Q: What does GGA-PBEsol give for O substituting for N (site 2 of 2) in delta-MoN [P63mc] (1 in 16)?
A: The lattice constant a is 5.680 Å, the cell parameter along the c axis is 5.646 Å, the average nearest-neighbor distance at the 6-coordinate dopant site is 2.222 Å and the volume change per atom is 0.165 %.

Q: What does GGA-PBEsol give for V2Nb3TaC6 [#12]?
A: The lattice constant a is 10.18 Å, the unit cell dimension b is 3.084 Å, the cell parameter along the c axis is 8.701 Å, the calculated density is 8.511 g/cc, the nearest-neighbor distance averaged over all atoms is 2.136 Å and the ∠(a, c) of the conventional cell is 115.1 degrees.

Task: estimate the GGA-PBEsol result for Al4NiTi [#38].
Answer: lattice constant a 3.820 Å, unit cell dimension b 3.922 Å, cell parameter along the c axis 11.50 Å, calculated density 4.134 g/cc, nearest-neighbor distance averaged over all atoms 2.579 Å and minimum atomic pair distance r_min 2.494 Å

Q: What does GGA-PBEsol give for Pt2MoSi3 [#26]?
A: The lattice constant a is 3.482 Å, the unit cell dimension b is 9.149 Å and the cell parameter along the c axis is 5.472 Å.
Measurements on it find a = 3.484, b = 9.151, c = 5.482 Å (293 K, diffraction, on the paper's own axes).